Simulation summary

Within LDA, LaCeCu$_{2}$Si$_{2}$ [P-3m1] (1 + 1 superlattice) is found to have a net magnetic moment μ of 0.1 μB per atom.
Within HSE06, Sc$_{4}$ZrTiO$_{2}$ [P-6m2] (1 + 1 superlattice) (remark: doubtful: it includes the strain energy of another functional's geometry) is found to have an E$_{f}$ of -1.5 eV per atom.
Within PBEsol+DMFT, Hf$_{2}$FeIr [Fm-3m] is found to have a largest screened d-shell local moment in the paramagnetic phase of 0.954 μ_B, a maximum equal-time d-shell moment of 1.859 μ_B and a quasiparticle mass enhancement of 2.436.
Hf$_{2}$Sn [I4/mmm] was studied in MACE-MPA-0 (machine-learned potential), where its atomic volume equals 22 Å3/atom.
Within SCAN, CrFeNi8 [P4/m] (1 + 1 superlattice) is found to have a density of states N(E) averaged over approximately E$_{F}$ ± 0.4 eV of 1.041 states/eV per atom, a spin polarisation near the Fermi level of -34.66 % and a maximum site-projected spin moment of 3.122 μ_B.
Within optB86b-vdW, Pd$_{2}$AuZn [P4/mmm] is found to have a density of states N(E) averaged over approximately E$_{F}$ ± 0.4 eV of 0.545 states/eV per atom.
In the lab, NbSe2 (P63/mmc) shows a density of 6.28 g/cm³. Within r2SCAN+D3(BJ), niobium(IV) selenide [R-3m] is found to have a D$_{calc}$ of 6.223 g/cm³, a ⟨d$_{NN}$⟩ of 2.598 Å, a length of lattice vector a of 3.474 Å, a c-axis lattice parameter of 19.21 Å and a Se–neighbour distance averaged over the 3 closest atoms of 2.598 Å.
anti-Ruddlesden–Popper Ca4As2O [I4/mmm] was studied in SevenNet-0 (machine-learned potential), where its atomic volume equals 23 Å3/atom.
Within r²SCAN, Mo$_{2}$CoNi [Pmm2] is found to have a length of lattice vector a of 2.616 Å, a length of lattice vector b of 4.230 Å, a c-axis lattice parameter of 4.608 Å, a D$_{calc}$ of 10.08 g/cm³, a ⟨d$_{NN}$⟩ of 2.577 Å and a Ni–neighbour distance averaged over the 12 closest atoms of 2.613 Å.
Y2BiO2 [I4/mmm] was studied in PBEsol, where its atomic volume equals 20 Å3/atom.
As measured, ZrC (Fm-3m) has a shear modulus of 162 GPa (298 K), a Young's modulus of 400 GPa (B1), a C11 of 472 GPa (cubic, single crystal, 298 K), a C12 of 100 GPa (roughly, at room temperature, from phonon dispersion curves), a C44 of 159.3 GPa (rock salt, single crystal) and a Poisson's ratio of 0.19 (298 K). rock-salt zirconium(IV) carbide [Fm-3m] was studied in PET-OMAD-S (machine-learned potential), where its Hill-averaged shear modulus G$_{H}$ equals 141.1 GPa, its Young's modulus E in the Hill approximation equals 351.3 GPa, its elastic stiffness coefficient c$_{11}$ equals 493.0 GPa, its elastic stiffness coefficient c$_{12}$ equals 97.92 GPa, its elastic stiffness coefficient c$_{44}$ equals 112.3 GPa and its Hill-averaged Poisson ratio equals 0.245.
Ag$_{2}$SiSTe$_{2}$ [Cmc2$_{1}$] was studied in r²SCAN, where its atomic volume equals 27 Å3/atom.